Simulation summary

According to MS2, zinc-blende AlP (space group F-43m) has an effective isotropic shear modulus μ of 52.7 GPa, a Young's modulus (isotropic average) of 133 GPa, a polycrystalline Poisson's ratio ν of 0.260, an elastic stiffness c11 of 140 GPa, an elastic stiffness c12 of 68.2 GPa and an elastic stiffness c13 of 68.2 GPa. According to revPBE+D3, ε-FeSi (remark: without LO-TO splitting) has a highest-frequency Γ mode without LO–TO splitting of 501 cm^-1. Measurements on FeSi (P213) find a highest zone-centre phonon of 436 cm⁻¹ (cubic B20, Raman scattering). At the PBE level, Ni3TeO6 (space group R3) shows a unit cell dimension a of 5.145 Å and a lattice parameter c of 13.961 Å. When it is measured, a = 5.11, c = 13.74 Å (trigonal (rhombohedral lattice), corundum-related, 300 K, hexagonal setting, X-ray diffraction). At the rVV10 level, Mn2SiO4 (space group Pnma) shows a mean atomic volume of 12 Å3/atom. Experiment gives Mn2SiO4 (Pnma) a volume of 11.62 Å³/atom (diffraction). According to LDA, BaGd2ZnO5 (space group Pnma) has a mean atomic volume of 14 Å3/atom. Experimentally, it has a volume of 14.36 Å³/atom (diffraction). According to HSEsol, ErPO4 (space group I4_1/amd) (remark: 4f levels left out) has a computed direct gap E_g^dir of 8.15 eV. At the revPBE+D3 level, TaNi3 (space group P21/m) shows a ΔE_f of -0.4 eV per atom. At the HSE06+D3 level, TmAu3 intermetallic (space group Pmmn) shows a ΔE_f of -0.8 eV per atom. According to revPBE+D3, NdAlO3 (neodymium aluminum oxide) (space group R-3c) (remark: 4f levels left out) has a computed direct gap E_g^dir of 4.40 eV. According to BEEF-vdW, Cu12Sb4S13 (space group I-43m) has a mean atomic volume of 20 Å3/atom. Measurements on it find a volume of 19.00 Å³/atom (295 K, diffraction). At the RPBE level, TbN (terbium nitride) (space group Fm-3m) shows a ΔE_f of -1.5 eV per atom. In the lab, it shows a formation enthalpy of -332 kJ/mol, or -1.72 eV/atom (rock salt). According to B3LYP, GdFeO3 (gadolinium iron oxide) (space group Pnma) has a computed VBM–CBM gap of 3.5 eV. As measured, it has a band gap of 2.18 eV (powder, UV-vis diffuse reflectance). At the r2SCAN, corrected for spin-orbit coupling level, beta-PbO2 (space group P42/mnm) shows a ΔE_f of -0.9 eV per atom. When it is measured, the formation enthalpy is -66.1 kcal/mol (298 K). At the PBEsol level, Cr2O3 (chromium oxide) (space group R-3c) shows a mean atomic volume of 9 Å3/atom. In experiments on it, the volume is 9.66 Å³/atom (diffraction). According to r2SCAN+D4, ReO3-type ScF3 has an elastic stiffness c33 of 262 GPa, an elastic stiffness c44 of 18.7 GPa and an elastic stiffness c66 of 18.7 GPa. At the RPBE level, Ba2V2Te2O11 (space group P21/m) shows a ΔE_f of -2.1 eV per atom. According to r2SCANh, AlSmO3 perovskite has an elastic stiffness c33 of 418 GPa, an elastic stiffness c44 of 155 GPa and an elastic stiffness c66 of 155 GPa. At the LDA level, Al2W3O12 (aluminum tungsten oxide) (space group Pbcn) shows a computed direct gap E_g^dir of 4.61 eV. According to LAK, wurtzite-derived BeSiN2 has an elastic stiffness c33 of 542 GPa, an elastic stiffness c44 of 174 GPa and an elastic stiffness c66 of 203 GPa. According to HSE06+D3, alpha-KNO3 has a unit cell dimension a of 6.308 Å, a unit-cell parameter b of 5.385 Å and a lattice parameter c of 9.095 Å. In the lab, it shows a = 6.431 Å (on the paper's own axes). According to r2SCAN0, BeAlSiO5H (space group P2_1/c) has a unit cell dimension a of 4.606 Å, a unit-cell parameter b of 14.246 Å, a lattice parameter c of 4.750 Å and an interaxial angle β of 100.23 deg. In experiments on BeAlSiO5H (P21/c), c = 4.633 Å (euclase, monoclinic, single crystal, 300 K, P21/a setting, single-crystal XRD, on the paper's own axes). According to PBE0, Ba5(BO3)3F (space group Pnma) has a mean atomic volume of 16 Å3/atom. When Ba5(BO3)3F (Pnma) is measured, the volume is 16.12 Å³/atom (293 K, diffraction). According to BEEF-vdW, AgSbO3 (space group Fd-3m) has a ΔE_f of -1.0 eV per atom. At the PBE level, Ca5(PO4)3F (space group P63/m) shows a bulk modulus B_0 of 80 GPa. As measured, it has a bulk modulus of 94 GPa (apatite, powder, natural mineral, isotropic compact, extrapolated from high pressure to full density, ultrasonic wave propagation). According to vdW-DF-cx, BaMnF4 (barium manganese fluoride) (space group Cmc2_1) has a ΔE_f of -3.2 eV per atom. At the r2SCAN level, WOF4 (space group P-1) shows a computed direct gap E_g^dir of 4.94 eV. At the r2SCAN+D4 level, malayaite (SnCaSiO5) shows a static dielectric constant ε_0 of 19. Experimentally, SnCaSiO5 (C2/c) has a static permittivity of 11.4 (polycrystal, microwave dielectric measurement). According to r2SCAN, pyrite-type SiAs2 (space group Pa-3) has a ΔE_f of 0.0 eV per atom. Experimentally, SiAs2 (Pbam) has a formation enthalpy of -11.1 kJ/mol (298 K, direct synthesis drop calorimetry). At the HSEsol level, SnCdP2 chalcopyrite shows a mean atomic volume of 25 Å3/atom. According to HSEsol, Fe2TiO4 (space group Imma) has a computed VBM–CBM gap of 1.1 eV. In experiments on Fe2TiO4 (Fd-3m), the band gap is 2.12 eV. According to r2SCAN, Ti3O7H2 (space group C2/m) has a mean atomic volume of 12 Å3/atom. Experimentally, it has a volume of 11.31 Å³/atom (300 K, diffraction). According to revPBE, Pd2Si (space group P-62m) has a v_L of 5.03 km/s, a transverse sound velocity v_t of 2.27 km/s and a Debye temperature θ_D of 303 K. As measured, it has a Debye temperature of 337 K (calorimetric, low-temperature specific heat).